DFT results

At the PBE level, TaVS5 in #107 shows a density of 2.904 g/cm³, a mean nearest-neighbour (NN) spacing of 2.241 Å, an a-axis lattice constant of 6.330 Å, a lattice constant c of 11.19 Å and an average distance from the S site to its 2 nearest neighbors of 2.293 Å.

At the HSEsol level, theta-Al2O3 in #12 (biaxially strained by +1.5% in the (001) plane) shows a calculated band gap of 6.0 eV. In the lab, unstrained Al2O3 (θ, C2/m) shows a band gap of 7.4 eV.

According to PET-OMat-S (machine-learned potential), Zr2N in #136 has an average volume per atom of 16 Å³ per atom.

At the Stillinger-Weber (force field) level, a sheet of W2SSe3 (+0.8% uniaxial strain in its plane, at right angles to a shortest lattice vector) shows a strain energy Es of 0.762 meV atom⁻¹ and a 2D uniaxial stress σ (positive in tension) of 0.991 N/m.

At the r2SCAN level, ZnBi2GeO6 in #146 shows a harmonic average of the effective mass of holes over crystal directions of 1.758 m₀.

At the LDA level, MoSSe in #187 (biaxially strained by -1% in the (0001) plane) (remark: without LO-TO splitting) shows a highest phonon wavenumber at q = 0 (without LO–TO splitting) of 469 cm⁻¹. In experiments on MoSSe (P3m1), the highest zone-centre phonon is 442 cm⁻¹ (film, 1 layer, 10 K, Raman).

At the HSE06 level, Sr2CrSnO6 in #225 shows a magnetization M of 0.2 μ_B/atom.

According to PBEsol, HfTiSnSiO8 in I-4m2 (at 4 GPa) has a harmonic average of the effective mass of holes over crystal directions of 1.412 m₀.

According to PBEsol, SrTaSn2Si2 in #38 has a density of 6.929 g/cm³, a mean nearest-neighbour (NN) spacing of 2.751 Å, an a-axis lattice constant of 7.366 Å, a length of lattice vector b of 3.680 Å, a lattice constant c of 9.942 Å and an average distance from the Ta site to its 7 nearest neighbors of 2.903 Å.

At the PBEsol level, Mn3Ru3In2C2 in #99 shows an a-axis lattice constant of 4.018 Å, a lattice constant c of 7.897 Å, a density of 9.401 g/cm³, a mean nearest-neighbour (NN) spacing of 2.134 Å, a smallest first-neighbour distance of ruthenium of 1.976 Å and a longest Ru bond length in the first coordination shell of 2.087 Å.

At the PET-MAD-S 1.6+D3(BJ) (machine-learned potential) level, MgZn4S3Se2 in #160 shows a min. optical phonon freq. at Γ (imag. as negative) of 38.20 cm⁻¹.

At the PBEsol level, HfZrNb2O8 in Pmm2 (-0.5% biaxial strain in the (001) plane) shows an average volume per atom of 11 Å³ per atom.

According to optB88-vdW, karrooite (MgTi2O5) in Cmcm (-1% biaxial strain in the (100) plane) (remark: doubtful) has an average electron effective mass of 1.74 m₀.

According to PBE, Nb5Ni4As4 in #87 has an a-axis lattice constant of 10.23 Å and a lattice constant c of 3.678 Å.

At the PBEsol level, PbGeCSi in R3m (at 4 GPa) shows an electronic density of states near the Fermi level (within about 0.2 eV) of 0.348 states/eV per atom and a mean carrier speed at the Fermi energy of 9.708 10⁵ m/s.

According to PBE, In2Bi in #191 has an a-axis lattice constant of 5.614 Å, a lattice constant c of 3.282 Å, a density of 8.130 g/cm³ and a mean nearest-neighbour (NN) spacing of 3.255 Å. In the lab, it shows a = 5.5, c = 3.29 Å (C32, disordered).